Relaxed structures from a DFT study of K on Te's site in TeO2 (P41212)

They can include metastable forms and reference structures, such as a clean host or a free molecule. Learned potentials proposed many of the starting structures, and made any amorphous part.

A periodic cell (KO32Te15, charge -3), relaxed in r2SCAN with forces of up to 0.26 eV/Å left:
48
Lattice="-9.6885 0 0 0 -9.6885 0 -4.8443 -4.8443 7.7035" pbc="T T T"
Te -9.515 -4.754 0.012
Te -4.688 -4.686 0
K -0.279 -0.277 0.001
O -7.704 -1.325 0.411
O -8.119 -6.115 0.555
O -3.111 -5.911 0.591
O -3.028 -1.08 0.553
O -4.194 -8.349 1.373
O -8.949 -3.619 1.405
O -4.156 -3.483 1.356
O -9.041 -8.453 1.825
Te -2.525 -7.135 1.898
Te -7.325 -2.32 1.899
Te -2.535 -2.25 1.942
Te -7.611 -7.31 1.986
O -6.074 -10.319 2.442
O -10.798 -5.571 2.4
O -6.063 -5.431 2.386
O -11.027 -10.36 2.563
O -8.538 -11.429 3.232
O -3.732 -11.457 3.327
O -3.597 -6.551 3.328
O -8.391 -6.478 3.538
Te -4.957 -9.801 3.849
Te -4.981 -4.93 3.819
Te -9.775 -9.824 3.886
Te -9.772 -4.927 3.851
O -11.321 -3.544 4.168
O -6.611 -8.574 4.376
O -11.394 -8.44 4.376
O -6.583 -3.691 4.471
O -5.517 -6.18 5.144
O -10.274 -10.905 5.32
O -5.474 -10.915 5.26
O -10.416 -5.95 5.304
Te -12.155 -12.452 5.719
Te -7.161 -12.167 5.805
Te -11.977 -7.368 5.807
Te -7.095 -7.378 5.762
O -13.296 -4.197 5.879
O -13.192 -9.038 6.332
O -8.326 -9.003 6.349
O -8.462 -4.102 6.299
O -10.959 -12.962 7.149
O -10.751 -7.951 7.113
O -5.924 -7.873 7.15
O -6.166 -12.546 7.292
Te -9.597 -14.359 7.69

A periodic cell (KO32Te15, charge -1), relaxed in r2SCAN with forces of up to 0.16 eV/Å left:
48
Lattice="-9.6885 0 0 0 -9.6885 0 -4.8443 -4.8443 7.7035" pbc="T T T"
Te -9.523 -4.79 0.04
Te -4.728 -4.684 0.136
O -7.726 -1.313 0.414
O -3.102 -1.079 0.544
O -8.132 -6.195 0.648
O -3.08 -5.836 0.629
O -4.269 -8.232 1.329
O -8.971 -3.639 1.423
O -4.185 -3.494 1.507
Te -2.57 -7.07 1.934
Te -7.363 -2.313 1.895
Te -2.537 -2.229 1.927
O -9.076 -8.571 1.975
Te -7.623 -7.396 2.034
O -6.047 -10.364 2.443
O -10.757 -5.642 2.411
O -5.949 -5.377 2.433
O -10.992 -10.308 2.457
O -8.566 -11.392 3.247
O -3.618 -11.361 3.381
O -3.597 -6.331 3.396
O -8.336 -6.522 3.57
Te -9.774 -9.776 3.77
Te -4.999 -9.808 3.884
Te -9.734 -4.974 3.858
Te -5.063 -5.09 4.01
O -11.258 -3.51 4.069
O -11.426 -8.42 4.348
O -6.727 -8.696 4.413
O -6.503 -3.783 4.48
O -3.921 -4.208 5.122
O -5.56 -6.367 5.235
O -5.454 -10.983 5.273
O -10.489 -10.922 5.268
O -10.429 -5.955 5.308
Te -11.944 -12.205 5.518
Te -7.097 -12.209 5.834
Te -7.225 -7.536 5.832
Te -11.964 -7.404 5.844
O -8.462 -4.088 6.292
O -13.15 -9.094 6.385
O -8.411 -9.104 6.401
O -11.095 -13.068 6.983
O -6.012 -7.999 7.196
O -10.72 -7.939 7.155
O -6.157 -12.562 7.357
K -5.117 -5.151 7.63
Te -9.597 -14.335 7.69

A periodic cell (KO32Te15, charge +1), relaxed in r2SCAN with forces of up to 0.20 eV/Å left:
48
Lattice="-9.6885 0 0 0 -9.6885 0 -4.8443 -4.8443 7.7035" pbc="T T T"
Te -4.736 -4.736 0.001
K -0.287 -0.287 0.001
Te -9.461 -4.769 0.062
O -7.704 -1.304 0.333
O -3.035 -5.782 0.524
O -3.245 -1.171 0.5
O -8.198 -6.28 0.83
O -4.261 -8.162 1.252
O -8.94 -3.584 1.438
O -4.281 -3.626 1.493
Te -2.572 -7.024 1.838
Te -2.677 -2.339 1.865
Te -7.383 -2.225 1.88
Te -7.476 -7.27 2.254
O -6.092 -10.314 2.415
O -1.495 -10.313 2.374
O -10.72 -5.642 2.373
O -9.064 -8.703 2.491
O -6.012 -5.621 2.52
O -3.753 -11.488 3.34
O -8.615 -11.244 3.269
O -3.548 -6.257 3.362
Te -9.965 -9.864 3.667
O -8.317 -6.462 3.726
Te -4.992 -9.836 3.854
Te -9.776 -4.931 3.852
Te -5.02 -5.119 4.039
O -11.306 -3.471 3.978
O -11.102 -8.391 4.344
O -6.645 -8.597 4.366
O -6.401 -3.771 4.436
O -10.465 -10.856 5.187
O -3.858 -4.219 5.215
O -5.471 -10.937 5.292
O -5.47 -6.338 5.332
O -10.487 -5.875 5.33
Te -12.113 -12.319 5.45
Te -7.07 -12.228 5.826
Te -7.184 -7.521 5.841
Te -11.867 -7.415 5.868
O -8.47 -9.126 6.211
O -8.429 -4.097 6.267
O -13.006 -9.104 6.453
O -11.125 -13.042 6.875
O -6.017 -8.088 7.205
O -10.626 -7.879 7.18
O -6.149 -12.549 7.373
Te -9.613 -14.304 7.643

A periodic cell (KO32Te15, charge -2, atomic moments summing to 0.8 μB), relaxed in r2SCAN with forces of up to 0.16 eV/Å left:
48
Lattice="-9.6885 0 0 0 -9.6885 0 -4.8443 -4.8443 7.7035" pbc="T T T"
Te -9.527 -4.793 0.032
Te -4.695 -4.68 0.068
O -7.729 -1.343 0.41
O -8.143 -6.166 0.611
O -3.071 -1.04 0.552
O -3.081 -5.83 0.659
O -4.293 -8.239 1.307
O -8.966 -3.653 1.423
O -4.194 -3.444 1.396
Te -2.55 -7.106 1.925
Te -7.354 -2.337 1.892
Te -2.533 -2.232 1.911
O -9.026 -8.529 1.961
Te -7.604 -7.344 2.033
O -6.066 -10.354 2.447
O -10.742 -5.664 2.391
O -10.989 -10.339 2.474
O -5.973 -5.476 2.459
O -8.551 -11.442 3.249
O -3.662 -11.416 3.353
O -3.544 -6.465 3.418
O -8.346 -6.479 3.576
Te -9.8 -9.861 3.854
Te -4.984 -9.798 3.864
Te -9.763 -4.968 3.854
Te -4.954 -4.963 3.959
O -11.37 -3.589 4.054
O -6.645 -8.597 4.385
O -11.421 -8.474 4.365
O -6.525 -3.721 4.511
O -10.458 -11.022 5.235
O -5.515 -6.223 5.226
O -5.479 -10.936 5.266
O -10.438 -5.979 5.296
Te -12.116 -12.367 5.545
O -3.803 -4.214 5.504
Te -7.144 -12.18 5.83
Te -11.988 -7.412 5.817
Te -7.138 -7.427 5.793
O -8.508 -4.076 6.279
O -13.182 -9.091 6.361
O -8.365 -9.05 6.365
O -11.144 -13.113 7.008
O -10.752 -7.967 7.123
O -5.968 -7.922 7.176
O -6.189 -12.541 7.344
Te -9.625 -14.343 7.682
K -5.12 -5.121 7.685

A periodic cell (KO32Te15, atomic moments summing to 0.9 μB), relaxed in r2SCAN with forces of up to 0.20 eV/Å left:
48
Lattice="-9.6885 0 0 0 -9.6885 0 -4.8443 -4.8443 7.7035" pbc="T T T"
Te -9.505 -4.787 0.048
Te -4.742 -4.705 0.095
O -7.728 -1.285 0.39
O -3.142 -1.094 0.531
O -3.067 -5.79 0.601
O -8.185 -6.27 0.719
O -4.275 -8.191 1.284
O -8.948 -3.623 1.423
O -4.23 -3.513 1.483
Te -2.581 -7.055 1.885
Te -7.365 -2.273 1.884
Te -2.596 -2.272 1.894
Te -7.581 -7.378 2.126
O -9.063 -8.635 2.169
O -6.055 -10.357 2.427
O -11.048 -10.318 2.422
O -10.735 -5.653 2.393
O -5.964 -5.444 2.459
O -8.566 -11.325 3.259
O -3.656 -11.404 3.369
O -3.573 -6.316 3.385
O -8.32 -6.509 3.631
Te -9.853 -9.816 3.74
Te -5.001 -9.827 3.88
Te -9.756 -4.966 3.855
Te -5.049 -5.117 4.023
O -11.276 -3.515 4.03
O -6.724 -8.689 4.392
O -11.29 -8.412 4.351
O -6.465 -3.79 4.481
O -10.53 -10.91 5.224
O -3.897 -4.232 5.155
O -5.454 -10.979 5.285
O -5.527 -6.387 5.263
O -10.453 -5.936 5.321
Te -12.01 -12.259 5.486
Te -7.092 -12.223 5.834
Te -7.221 -7.541 5.826
Te -11.925 -7.404 5.854
O -8.473 -9.114 6.315
O -8.459 -4.094 6.272
O -13.103 -9.098 6.409
O -11.112 -13.068 6.939
O -6.038 -8.052 7.201
O -10.705 -7.908 7.184
O -6.178 -12.553 7.383
K -5.142 -5.141 7.649
Te -9.603 -14.326 7.669

A periodic cell (KO64Te31, charge -3), relaxed in r2SCAN with forces of up to 0.12 eV/Å left:
96
Lattice="0 9.6885 -7.7035 9.6885 0 -7.7035 -9.6885 0 -7.7035" pbc="T T T"
O -1.324 8.957 -20.599
O 1.178 7.957 -19.838
Te -0.079 9.527 -19.321
Te 4.702 9.538 -19.246
O -1.71 6.008 -18.756
O -0.657 8.38 -17.858
O 4.138 8.419 -17.846
Te 2.53 7.059 -17.316
Te -2.208 7.168 -17.329
O 1.298 5.446 -16.754
O -3.476 5.486 -16.787
O -1.105 6.648 -15.902
O 3.686 6.582 -15.903
O -1.336 1.951 -15.82
Te 0.13 4.923 -15.358
Te -4.662 5.027 -15.407
O -7.738 8.35 -14.994
O 1.725 8.491 -14.898
O 6.581 8.531 -14.857
O -3.042 8.581 -14.911
O 1.516 3.509 -14.843
O -3.096 3.788 -14.783
O 0.718 6.046 -13.96
O 5.52 6.095 -14.025
O -4.202 6.21 -14.025
O 0.59 1.195 -13.489
Te -2.508 2.538 -13.518
Te -7.325 7.364 -13.516
Te 2.283 7.397 -13.463
Te 7.084 7.365 -13.454
Te -2.521 7.48 -13.483
Te 2.046 2.349 -13.413
O -1.139 4.087 -12.959
O 3.606 4.289 -13.044
O -6.097 9.004 -12.966
O -1.312 9.033 -12.954
O 3.6 9.031 -13.015
O -6.077 4.098 -12.922
O -3.609 3.083 -12.057
O 5.956 3.099 -12.106
O 5.937 7.859 -12.058
O -3.684 7.978 -12.058
O 1.169 7.96 -12.075
O 1.304 3.256 -11.883
Te 4.642 4.771 -11.604
Te 4.704 9.598 -11.593
Te -4.92 4.642 -11.506
Te -0.092 4.705 -11.518
Te -0.162 9.611 -11.493
O -6.431 1.307 -11.228
O -1.829 5.94 -11.053
O 3.085 6.083 -11.053
O -1.728 1.172 -11.036
O 3.063 1.164 -11.047
O -6.588 5.959 -11.005
O 4.097 3.615 -10.187
O -0.733 8.367 -10.213
O -5.402 3.609 -10.064
O -0.659 3.604 -10.094
O 9.002 3.596 -10.142
O 4.087 8.554 -10.149
Te -7.339 2.046 -9.696
Te -2.323 7.085 -9.656
Te -2.291 2.284 -9.646
Te 2.568 2.322 -9.643
Te 7.364 2.364 -9.593
Te 2.539 7.183 -9.591
O 6.096 0.646 -9.139
O -3.64 0.717 -9.149
O 1.284 0.673 -9.09
O -3.591 5.518 -9.085
O 1.301 5.524 -9.073
O -6.178 1.516 -8.267
O 3.725 1.768 -8.253
O -1.155 6.583 -8.253
O 3.791 6.596 -8.328
O -1.194 1.726 -8.214
Te -4.765 0.129 -7.753
Te 0.142 0.141 -7.704
Te 4.975 0.148 -7.722
Te -4.748 4.941 -7.704
Te 0.148 4.975 -7.685
K -0.333 9.356 -7.703
O -3.108 3.684 -7.208
O 1.766 3.723 -7.153
O -4.243 1.296 -6.355
O 0.674 1.281 -6.316
O 5.523 1.299 -6.331
O 0.647 6.094 -6.266
Te -2.631 2.53 -5.794
Te 2.321 2.567 -5.762
O -1.274 4.141 -5.263
O 1.16 3.062 -4.36
Te -0.152 4.703 -3.865
O -1.731 1.182 -3.274
O 1.197 0.588 -1.919

A periodic cell (KO64Te31, charge -1), relaxed in r2SCAN:
96
Lattice="0 9.6885 -7.7035 9.6885 0 -7.7035 -9.6885 0 -7.7035" pbc="T T T"
O -1.305 8.983 -20.601
O 1.177 7.977 -19.857
Te -0.045 9.544 -19.327
Te 4.666 9.544 -19.23
O -1.686 5.988 -18.748
O -0.644 8.382 -17.861
O 4.139 8.402 -17.838
Te 2.525 7.06 -17.274
Te -2.165 7.184 -17.346
O -3.458 5.456 -16.777
O 1.282 5.461 -16.73
O -1.111 6.678 -15.878
O -1.234 1.946 -15.841
O 3.634 6.607 -15.815
Te -4.628 4.97 -15.42
Te 4.887 4.935 -15.268
Te 0.116 4.963 -15.316
O -7.716 8.34 -15.023
O 1.747 8.56 -14.861
O 1.52 3.565 -14.818
O -3.069 3.766 -14.775
O 6.632 8.544 -14.845
O -3.072 8.62 -14.842
O -4.162 6.172 -13.988
O 5.517 6.16 -14.001
O 0.689 6.115 -13.923
O 0.602 1.2 -13.467
Te -2.516 2.531 -13.472
Te -7.332 7.361 -13.528
Te -2.617 7.388 -13.505
Te 7.148 7.379 -13.456
Te 2.041 2.386 -13.412
Te 2.275 7.473 -13.439
O 3.674 4.327 -13.052
O -6.042 4.143 -12.976
O -6.078 8.984 -12.978
O 3.682 8.979 -13.027
O -1.155 9.081 -12.96
O -1.152 4.081 -12.933
O 5.986 3.113 -12.067
O -3.639 3.087 -12.027
O 6.007 7.844 -12.025
O -3.638 7.98 -12.038
O 1.2 8.19 -12.009
O 1.323 3.311 -11.885
Te 4.674 4.799 -11.572
Te 4.804 9.52 -11.601
Te -4.963 4.645 -11.532
Te -0.116 4.708 -11.491
Te -0.241 9.433 -11.379
O -6.373 1.291 -11.315
O 3.052 1.145 -11.044
O -1.713 1.196 -11.023
O -1.935 5.826 -11.022
O 3.076 6.069 -11.034
O -6.589 5.928 -10.95
O 4.126 3.617 -10.182
O 9.055 3.567 -10.169
O -5.588 3.524 -10.118
O -0.619 3.58 -10.059
O -0.782 8.186 -10.146
O 4.137 8.533 -10.15
Te -7.146 2.245 -9.899
Te -2.256 2.302 -9.628
Te 2.59 2.334 -9.64
Te 7.468 2.334 -9.609
Te -2.468 6.941 -9.612
Te 2.566 7.157 -9.547
O 6.174 0.636 -9.143
O -3.616 0.723 -9.14
O -3.742 5.42 -9.09
O 1.27 5.567 -9.059
O 1.275 0.743 -9.016
O -6.282 1.449 -8.423
O 3.774 1.767 -8.282
O 3.812 6.556 -8.286
O -1.295 6.465 -8.203
O -1.194 1.76 -8.15
Te -4.763 0.139 -7.763
Te 5.029 0.155 -7.735
Te 0.135 4.957 -7.673
K -0.301 9.349 -7.722
Te 0.132 0.194 -7.647
O 1.765 3.694 -7.188
O -3.125 3.759 -7.15
O -4.305 1.383 -6.414
O 5.544 1.304 -6.33
O 0.638 6.108 -6.277
O 0.675 1.287 -6.188
Te -2.645 2.547 -5.787
Te 2.326 2.533 -5.813
O -1.216 4.104 -5.274
O 1.291 3.117 -4.346
Te -0.131 4.714 -3.87
O -1.628 1.103 -3.333
O 0.944 0.609 -2.563

A periodic cell (KO64Te31, charge +1), relaxed in r2SCAN:
96
Lattice="0 9.6885 -7.7035 9.6885 0 -7.7035 -9.6885 0 -7.7035" pbc="T T T"
O -1.465 8.938 -20.653
O 1.13 8.098 -19.77
Te -0.213 9.489 -19.422
Te 4.701 9.595 -19.227
O -1.636 6.068 -18.763
O 4.118 8.481 -17.837
O -0.559 8.579 -17.831
Te 2.565 7.047 -17.275
Te -2.221 7.118 -17.313
O -3.44 5.55 -16.799
O 1.417 5.397 -16.65
O -5.856 6.626 -15.996
O -1.02 6.69 -15.951
O 3.746 6.613 -15.865
O -1.231 1.973 -15.832
Te -4.641 5.046 -15.408
K 9.347 9.358 -15.41
Te 0.168 4.974 -15.287
O -7.721 8.462 -14.991
O 6.525 8.407 -14.884
O 1.799 8.56 -14.932
O -2.998 8.664 -14.863
O -3.063 3.829 -14.82
O 1.465 3.49 -14.641
O 5.429 6.009 -13.969
O -4.138 6.244 -14.014
O 0.718 6.152 -13.914
Te -2.509 2.58 -13.531
Te 7.027 7.251 -13.484
Te -7.348 7.493 -13.5
Te -2.57 7.463 -13.501
Te 2.313 7.519 -13.461
Te 2.252 2.592 -13.183
O 3.688 9.031 -13.082
O 3.556 4.144 -12.96
O -5.999 4.196 -13.013
O -1.113 9.127 -12.983
O -1.134 4.141 -12.926
O -6.089 9.063 -12.95
O 0.641 0.986 -12.842
O -3.618 3.089 -12.061
O 5.957 3.146 -12.134
O -3.622 8.048 -12.052
O 5.912 7.758 -12.047
O 1.243 8.236 -12.032
O 1.315 3.363 -11.754
Te -4.915 4.673 -11.562
Te 4.821 9.521 -11.64
Te -0.167 4.82 -11.471
Te 4.673 4.775 -11.548
O -6.324 1.316 -11.356
Te -0.199 9.475 -11.395
O -1.449 1.245 -11.079
O 3.133 1.32 -11.055
O -1.929 5.913 -11.064
O -6.542 5.959 -10.978
O 3.09 6.073 -11.049
O 9.062 3.601 -10.161
O -0.752 8.226 -10.161
O 4.142 8.556 -10.184
O -5.545 3.557 -10.149
O 4.197 3.692 -10.097
O -0.657 3.69 -10.028
Te -7.096 2.251 -9.926
Te -2.167 2.313 -9.649
Te 7.488 2.343 -9.62
Te 2.587 2.38 -9.58
Te -2.437 7.026 -9.627
Te 2.579 7.181 -9.577
O 6.203 0.631 -9.153
O -3.532 0.716 -9.195
O 1.305 0.768 -9.136
O -3.677 5.426 -9.141
O 1.299 5.623 -9.04
O -6.195 1.465 -8.47
O -1.125 1.799 -8.179
O 3.781 1.791 -8.244
O -1.28 6.526 -8.226
Te -4.712 0.166 -7.824
Te 5.032 0.162 -7.759
Te 0.205 0.203 -7.704
Te -4.78 4.907 -7.704
Te 0.162 5.031 -7.648
O -3.075 3.741 -7.247
O 1.789 3.777 -7.163
O -4.289 1.412 -6.459
O 5.624 1.297 -6.365
O 0.769 1.3 -6.269
O 0.632 6.202 -6.254
Te -2.642 2.562 -5.834
Te 2.381 2.585 -5.827
O -1.209 4.117 -5.273
O 1.319 3.131 -4.353
Te -0.092 4.7 -3.886
O -1.59 1.131 -3.344
O 0.986 0.642 -2.57

A periodic cell (KO64Te31, charge -2, atomic moments summing to 0.8 μB), relaxed in r2SCAN:
96
Lattice="0 9.6885 -7.7035 9.6885 0 -7.7035 -9.6885 0 -7.7035" pbc="T T T"
O -1.308 8.979 -20.61
O 1.182 7.981 -19.843
Te -0.065 9.544 -19.323
Te 4.681 9.547 -19.24
O -1.701 5.996 -18.746
O -0.659 8.379 -17.866
O 4.138 8.421 -17.842
Te 2.51 7.071 -17.29
Te -2.2 7.178 -17.337
O -3.47 5.479 -16.783
O 1.269 5.485 -16.729
O 3.642 6.611 -15.852
O -1.127 6.688 -15.879
O -1.288 1.971 -15.813
Te -4.644 5.021 -15.399
Te 0.108 4.965 -15.319
Te 4.913 4.968 -15.338
O -7.733 8.361 -15.004
O 1.722 8.546 -14.862
O 6.615 8.56 -14.852
O -3.067 8.663 -14.851
O 1.503 3.559 -14.825
O -3.083 3.798 -14.767
O -4.193 6.224 -14.016
O 5.504 6.164 -14.014
O 0.687 6.104 -13.921
O 0.588 1.209 -13.476
Te -2.518 2.544 -13.494
Te -7.331 7.373 -13.523
Te 7.119 7.39 -13.459
Te -2.55 7.486 -13.478
Te 2.037 2.377 -13.422
Te 2.291 7.449 -13.449
O 3.644 4.313 -13.064
O 3.676 8.992 -13.054
O -6.078 8.996 -12.983
O -6.085 4.112 -12.947
O -1.143 4.087 -12.942
O -1.243 9.008 -12.946
O 5.963 3.104 -12.087
O -3.632 3.084 -12.039
O 5.99 7.877 -12.034
O -3.666 7.997 -12.034
O 1.24 8.098 -12.009
O 1.319 3.29 -11.883
Te 9.539 4.711 -11.563
Te 4.646 4.781 -11.591
Te 4.752 9.56 -11.605
Te -4.978 4.617 -11.499
Te -0.105 4.709 -11.5
Te -0.154 9.573 -11.421
O 3.031 1.147 -11.056
O -1.742 1.176 -11.031
O -6.607 5.947 -10.966
O -1.871 5.909 -11.042
O 3.063 6.062 -11.047
O 4.1 3.602 -10.199
O -0.742 8.319 -10.186
O 4.104 8.527 -10.177
O -5.547 3.511 -10.111
O -0.656 3.586 -10.083
O 9.035 3.6 -10.13
Te -7.303 2.126 -9.848
Te 2.565 2.326 -9.654
Te -2.293 2.298 -9.65
Te 7.418 2.371 -9.587
Te -2.387 7.043 -9.645
Te 2.545 7.168 -9.579
O -3.68 0.734 -9.169
O 1.254 0.708 -9.056
O 6.139 0.664 -9.145
O -3.681 5.5 -9.097
O 1.273 5.546 -9.069
O -6.344 1.395 -8.391
O 3.733 1.759 -8.279
O 3.794 6.58 -8.318
O -1.23 1.733 -8.189
O -1.228 6.549 -8.233
Te -4.784 0.132 -7.765
Te 0.115 0.166 -7.677
Te 5.001 0.162 -7.738
Te 0.13 4.976 -7.676
K -0.317 9.366 -7.714
O 1.743 3.724 -7.165
O -3.108 3.767 -7.171
O -4.325 1.402 -6.436
O 0.641 1.3 -6.265
O 5.523 1.32 -6.342
O 0.629 6.113 -6.271
Te -2.66 2.547 -5.805
Te 2.308 2.548 -5.799
O -1.25 4.111 -5.254
O 1.211 3.056 -4.347
O 3.234 1.27 -3.61
O -1.648 1.178 -3.282
O 1.05 0.598 -2.226

A periodic cell (KO64Te31, atomic moments summing to 0.8 μB), relaxed in r2SCAN:
96
Lattice="0 9.6885 -7.7035 9.6885 0 -7.7035 -9.6885 0 -7.7035" pbc="T T T"
O -1.333 8.975 -20.637
O 1.202 8.07 -19.833
Te -0.087 9.558 -19.384
Te 4.698 9.557 -19.234
O -1.646 6.011 -18.767
O 4.133 8.423 -17.854
O -0.641 8.455 -17.872
Te 2.554 7.03 -17.276
Te -2.157 7.162 -17.349
O -3.427 5.494 -16.791
O 1.387 5.384 -16.672
O -1.031 6.673 -15.93
O -1.226 1.95 -15.84
O 3.709 6.607 -15.843
Te -4.619 5.005 -15.437
Te 0.143 4.949 -15.305
Te 4.921 4.917 -15.339
O -7.69 8.418 -15.018
O 1.771 8.54 -14.901
O 6.608 8.482 -14.868
O -3.014 8.637 -14.87
O -3.056 3.802 -14.783
O 1.432 3.431 -14.715
O 5.496 6.086 -13.985
O -4.15 6.214 -14.018
O 0.728 6.093 -13.917
Te -2.506 2.546 -13.505
Te 7.122 7.326 -13.472
Te -7.314 7.432 -13.533
Te -2.593 7.415 -13.521
Te 2.308 7.482 -13.454
Te 2.124 2.427 -13.276
O 0.6 1.113 -13.176
O 3.701 8.99 -13.065
O -6.008 4.157 -12.999
O 3.597 4.189 -13.022
O -6.048 9.02 -12.989
O -1.12 9.1 -12.986
O -1.127 4.09 -12.921
O 5.986 3.11 -12.112
O -3.614 8.008 -12.054
O -3.621 3.072 -12.041
O 5.997 7.816 -12.042
O 1.233 8.199 -12.03
O 1.335 3.313 -11.8
Te -4.929 4.645 -11.552
Te 4.66 4.752 -11.598
Te 4.823 9.522 -11.631
Te -0.131 4.756 -11.476
Te -0.21 9.444 -11.399
O -6.343 1.294 -11.346
O -1.569 1.239 -11.071
O 3.075 1.201 -11.062
O 3.077 6.057 -11.056
O -6.556 5.928 -10.971
O -1.912 5.852 -11.039
O 4.164 3.623 -10.158
O 9.072 3.572 -10.169
O -0.754 8.194 -10.167
O 4.152 8.534 -10.185
O -5.556 3.528 -10.136
O -0.622 3.63 -10.033
Te -7.112 2.24 -9.922
Te -2.198 2.312 -9.643
Te 2.602 2.345 -9.62
Te 7.491 2.328 -9.623
Te -2.435 6.978 -9.623
Te 2.583 7.163 -9.586
O 6.199 0.62 -9.159
O -3.563 0.716 -9.194
O 1.288 0.73 -9.082
O -3.696 5.417 -9.122
O 1.283 5.596 -9.062
O -6.228 1.445 -8.458
O 3.788 1.758 -8.276
O 3.826 6.578 -8.309
O -1.159 1.765 -8.169
O -1.28 6.496 -8.211
Te -4.722 0.149 -7.816
Te 5.045 0.145 -7.755
Te 0.172 0.181 -7.679
Te 0.164 4.995 -7.662
K -0.298 9.348 -7.726
O 1.79 3.739 -7.178
O -3.077 3.751 -7.205
O -4.273 1.395 -6.462
O 5.587 1.296 -6.357
O 0.654 6.168 -6.277
O 0.733 1.283 -6.238
Te -2.63 2.541 -5.825
Te 2.364 2.552 -5.829
O -1.192 4.103 -5.28
O 1.324 3.113 -4.353
Te -0.099 4.699 -3.881
O -1.599 1.107 -3.347
O 0.973 0.611 -2.575

A periodic cell (KO32Te15, charge -1), relaxed in r2SCAN with forces of up to 0.48 eV/Å left:
48
Lattice="-9.6885 0 0 0 -9.6885 0 -4.8443 -4.8443 7.7035" pbc="T T T"
Te -4.688 -9.519 0.003
Te -4.562 -4.792 0.013
Te -9.523 -4.736 0.013
K -0.274 -0.454 0.117
O -7.643 -1.399 0.274
O -2.962 -6.094 0.521
O -8.24 -6.211 0.641
O -3.037 -1.184 0.565
O -8.943 -3.618 1.413
O -4.057 -3.642 1.425
O -4.17 -8.415 1.454
Te -7.284 -2.336 1.822
Te -2.517 -7.168 2.015
Te -2.55 -2.283 2.004
O -9.15 -8.491 2.112
Te -7.617 -7.263 2.101
O -6.066 -10.276 2.312
O -6.092 -5.533 2.411
O -10.991 -10.351 2.546
O -10.9 -5.561 2.501
O -8.45 -11.365 3.167
O -3.748 -11.392 3.337
O -3.644 -6.592 3.372
O -8.436 -6.362 3.581
Te -4.988 -9.721 3.731
Te -9.713 -9.705 3.756
Te -9.861 -4.917 3.933
Te -5.06 -4.936 3.85
O -6.677 -3.626 4.237
O -6.651 -8.453 4.274
O -11.326 -8.447 4.348
O -11.656 -3.705 4.419
O -5.633 -10.806 5.12
O -5.624 -6.094 5.23
O -10.332 -11.06 5.258
O -10.379 -5.982 5.391
Te -7.095 -12.143 5.634
Te -11.898 -12.083 5.757
Te -7.117 -7.395 5.783
Te -11.917 -7.44 5.869
O -4.531 -13.267 5.981
O -13.102 -9.133 6.377
O -8.211 -9.135 6.361
O -8.309 -4.074 6.405
O -5.626 -12.758 6.788
O -10.642 -8.066 7.1
O -5.864 -7.899 7.102
O -10.99 -12.958 7.183

A periodic cell (KO32Te15, charge +1), relaxed in r2SCAN with forces of up to 0.48 eV/Å left:
48
Lattice="-9.6885 0 0 0 -9.6885 0 -4.8443 -4.8443 7.7035" pbc="T T T"
Te -9.517 -4.676 0.059
K -0.33 -0.458 0.15
O -7.658 -1.402 0.211
O -2.897 -6.102 0.408
O -3.163 -1.263 0.519
O -8.289 -6.206 0.732
O -4.062 -3.795 1.348
O -4.157 -8.386 1.418
O -8.973 -3.528 1.455
Te -7.324 -2.244 1.83
Te -2.524 -7.134 1.949
Te -2.681 -2.396 1.947
Te -7.467 -7.106 2.187
O -6.146 -10.221 2.287
O -6.102 -5.616 2.394
O -11.201 -10.392 2.522
O -10.916 -5.543 2.509
O -9.077 -8.704 2.575
O -3.926 -11.525 3.248
O -8.527 -11.26 3.234
O -3.658 -6.604 3.33
O -8.409 -6.284 3.609
Te -9.903 -9.885 3.725
Te -4.979 -9.748 3.681
Te -5.001 -4.979 3.823
Te -9.897 -4.894 3.949
O -6.543 -8.348 4.209
O -6.586 -3.614 4.233
O -11.091 -8.496 4.44
O -11.752 -3.696 4.433
O -5.619 -10.748 5.131
O -10.239 -10.987 5.209
O -5.565 -6.049 5.251
O -10.364 -5.955 5.426
Te -7.003 -12.162 5.655
Te -7.107 -7.377 5.741
Te -12.098 -12.136 5.784
Te -11.853 -7.45 5.94
O -4.351 -13.258 6.016
O -8.314 -9.137 6.103
O -8.217 -4.086 6.424
O -13.045 -9.086 6.46
O -5.448 -12.717 6.791
O -11.025 -12.878 7.126
O -5.927 -7.926 7.105
O -10.597 -8.028 7.201
Te -9.41 -9.682 7.556
Te -9.496 -14.362 7.679

A periodic cell (KO32Te15, charge +1), relaxed in HSE06 with forces of up to 0.17 eV/Å left:
48
Lattice="-9.6885 0 0 0 -9.6885 0 -4.8443 -4.8443 7.7035" pbc="T T T"
Te -4.725 -4.724 0.001
K -0.255 -0.255 0
Te -9.446 -4.767 0.076
O -7.711 -1.329 0.351
O -3.05 -5.784 0.532
O -3.261 -1.158 0.489
O -8.193 -6.284 0.859
O -4.266 -8.167 1.24
O -8.929 -3.604 1.452
O -4.27 -3.608 1.467
Te -2.594 -7.016 1.837
Te -2.71 -2.32 1.848
Te -7.397 -2.223 1.896
Te -7.475 -7.248 2.276
O -6.104 -10.319 2.427
O -1.504 -10.307 2.361
O -10.733 -5.667 2.39
O -9.058 -8.686 2.533
O -5.992 -5.605 2.545
O -3.749 -11.463 3.324
O -8.641 -11.229 3.256
O -3.559 -6.243 3.351
Te -9.983 -9.862 3.646
O -8.309 -6.446 3.73
Te -5.004 -9.848 3.853
Te -9.796 -4.951 3.853
O -11.29 -3.464 3.974
Te -5.017 -5.138 4.06
O -6.619 -8.593 4.382
O -11.088 -8.403 4.354
O -6.385 -3.797 4.45
O -10.45 -10.837 5.16
O -3.842 -4.213 5.173
O -5.475 -10.948 5.278
O -5.462 -6.349 5.343
O -10.512 -5.888 5.315
Te -12.092 -12.319 5.428
Te -7.067 -12.241 5.81
Te -7.165 -7.554 5.858
Te -11.861 -7.438 5.867
O -8.453 -9.114 6.238
O -8.448 -4.084 6.254
O -13.012 -9.11 6.466
O -11.128 -13.037 6.846
O -6.003 -8.104 7.217
O -10.629 -7.893 7.173
O -6.174 -12.555 7.355
Te -9.612 -14.29 7.63
